First-principles data

Ga8P3As5 (space group P2, no. 3) (-1.5% uniaxial strain along [100]) was studied in r2SCAN meta-GGA, where its mh* (harmonic average over directions) equals 0.174 m_0, its total energy per atom referenced to zero strain equals 2.133 meV/atom and its stress along the uniaxial loading direction (positive for tension) equals -2.029 GPa.
Within DFT (PBEsol), CaSrF4 (space group P4/nmm, no. 129) is found to have a formation enthalpy of -3.99 eV atom⁻¹.
Within GFN1-xTB (tight binding), PbSi5N8 (space group R-3m, no. 166) is found to have an average electron effective mass of 0.29 m_0.
When PtSi (phase not stated) is measured, the band gap is 0 eV (metallic, no gap). PtSi (space group P63mc) was studied in AM05, where its calculated electronic band gap equals 0.00 eV.
AuCrO2 (space group C2/m) was studied in DFT-LDA, where its Debye temperature from elastic constants equals 352.4 K.
Within DFT (PBEsol), TiNiPr2O6 (space group Fm-3m, no. 225) is found to have a volume of 11.2 Å³/atom.
When unstrained InN (P63mc) is measured, the volume is 15.39 Å³/atom (diffraction). wurtzite indium mononitride (space group P63mc, no. 186) (-1.5% uniaxial strain along [0001]) was studied in DFT (PBE), where its volume equals 16.2 Å³/atom.
Within r2SCAN meta-GGA, HfWCr2N4 (space group P3m1, no. 156) (-2% biaxial strain in the (0001) plane) (remark: doubtful) is found to have an electronic DOS in a window of about ±0.4 eV centered on the Fermi energy of 0.495 states/eV per atom, a total energy per atom referenced to zero strain of 16.75 meV/atom and a mean in-plane stress σ∥ (positive = tensile) of -14.04 GPa.
Within MACE-MPA-0 (machine-learned potential), PdCo2Fe3 (space group P-3m1, no. 164) is found to have an elastic modulus C44 of 61.55 GPa.
Cd2SeTe (space group P-4m2, no. 115) was studied in Stillinger-Weber (force field), where its Debye temperature from elastic constants equals 216.5 K.
P4S5 (space group P21/m) was studied in PBEsol+D3(BJ), where its calculated minimum vertical band gap equals 2.244 eV.
When CrSi2 (P6222) is measured, a = 4.428, c = 6.369 Å (hexagonal CrSi2 type, 300 K) and the density is 4.94 g/cm³. C40 CrSi2 (space group P6222) was studied in r2SCAN meta-GGA, where its cell length a equals 4.366 angstrom, its lattice parameter c equals 6.316 angstrom, its crystal density equals 5.167 g/cm^3, its average nearest-neighbour interatomic distance equals 2.453 angstrom, its shortest Si nearest-neighbour distance equals 2.452 angstrom and its first-shell Si bond distance (max.) equals 2.525 angstrom.
Within rev-vdW-DF2, SnCdO2 (space group P4/nmm, no. 129) is found to have a crystal density of 5.424 g/cm^3, an average nearest-neighbour interatomic distance of 2.255 angstrom, a cell length a of 4.140 angstrom, a lattice parameter c of 9.401 angstrom and a mean bond length between the Cd site and its 4 nearest neighbours of 2.201 angstrom.
AlInNSb (space group R3m, no. 160) (+3% shear strain between [0001] and [1-100]) was studied in DFT (PBE), where its electronic DOS in a window of about ±0.2 eV centered on the Fermi energy equals 0.246 states/eV per atom, its total energy per atom referenced to zero strain equals 1.363 meV/atom and its τ equals 0.652 GPa.
Within r2SCAN meta-GGA, InGaO3 (space group R32, no. 155) (-1.5% uniaxial strain along [0001]) is found to have a cell length a of 5.300 angstrom, a lattice parameter c of 13.72 angstrom, a crystal density of 6.939 g/cm^3, an average nearest-neighbour interatomic distance of 2.026 angstrom, a shortest In nearest-neighbour distance of 2.088 angstrom and a first-shell In bond distance (max.) of 2.276 angstrom.
Within PET-OMat-S (machine-learned potential), Al2CuNi (space group P4/mmm, no. 123) (+1% uniaxial strain along [001]) is found to have a volume of 12.6 Å³/atom.
HfTeF2 (space group P4/mmm, no. 123) (+2% biaxial strain in the (001) plane) was studied in DFT (PBEsol) (remark: without LO-TO splitting), where its highest optical phonon frequency at Γ equals 359 cm^-1.
GeZrO3 (space group Amm2) was studied in DFT (PBE), where its formation enthalpy equals -2.35 eV atom⁻¹.
BaMnPAs (space group I4/mmm) (+0.8% biaxial strain in the (110) plane) was studied in DFT (PBEsol), where its maximum local spin moment equals 2.864 Bohr magnetons and its mean in-plane stress σ∥ (positive = tensile) equals 1.090 GPa.
NiCaLiF6 (space group P-31c, no. 163) was studied in PBE+U, where its maximum local spin moment equals 2.340 Bohr magnetons.
GaIn (space group R-3m, no. 166) was studied in PET-OMat-S (machine-learned potential), where its energy difference ΔE with respect to the C2/m phase equals -0.15 meV/atom.
ZnMnHf (space group Ama2, no. 40) was studied in r2SCAN meta-GGA, where its electronic DOS in a window of about ±0.4 eV centered on the Fermi energy equals 0.617 states/eV per atom, its spin polarization P close to the Fermi level equals -12.12 % and its maximum local spin moment equals 3.551 Bohr magnetons.
IrZrSr2O6 (space group P4/mmm, no. 123) was studied in SevenNet-0 (machine-learned potential), where its minimum optical phonon frequency ω_min at the Γ point (imaginary modes negative) equals -66.54 cm^-1.
Within DFT (PBE), Al2In2ScN5 (space group C2/m, no. 12) is found to have a volume of 11.0 Å³/atom.
In the lab, Zn3Sb2 (orthorhombic) shows a density of 6.33 g/cm³. Zn3Sb2 (space group P42/nmc) was studied in r2SCAN meta-GGA, where its crystal density equals 5.911 g/cm^3, its average nearest-neighbour interatomic distance equals 2.632 angstrom, its cell length a equals 9.022 angstrom, its lattice parameter c equals 12.14 angstrom and its mean first-shell distance ⟨R⟩ for the Sb site equals 2.692 angstrom.
tetragonal perovskite monostrontium ruthenate (space group I4/mcm, no. 140) (-1.6% biaxial strain in the (100) plane) was studied in MACE-MPA-0 (machine-learned potential), where its total energy per atom referenced to zero strain equals 4.625 meV/atom and its mean in-plane stress σ∥ (positive = tensile) equals -3.733 GPa.
HfBaPCl (space group R3m, no. 160) was studied in DFT (PBEsol), where its formation enthalpy equals -1.21 eV atom⁻¹.
AlInN2 (space group P3m1, no. 156) (+1% biaxial strain in the (10-10) plane) was studied in DFT-LDA, where its total energy per atom referenced to zero strain equals 2.502 meV/atom and its mean in-plane stress σ∥ (positive = tensile) equals 3.120 GPa.
Within DFT (PBEsol), Cu5Na3O4 (space group Cm, no. 8) (-2.4% biaxial strain in the (001) plane, other dimensions held) is found to have a total energy per atom referenced to zero strain of 9.702 meV/atom.
CdCaSi2O6 (space group C2/c, no. 15) (on the lattice of CaZnSi2O6) was studied in r2SCAN+rVV10, where its calculated minimum vertical band gap equals 4.929 eV.
GaCu2ScO4 (space group P-31m, no. 162) was studied in DFT (PBEsol), where its total-energy difference E − E(ordered P-3m1) equals 6.137 meV/atom and its mh* (harmonic average over directions) equals 2.146 m_0.
Within r2SCAN meta-GGA, 4H-carborundum is found to have an energy difference ΔE with respect to the R3m phase of 0.20 meV/atom.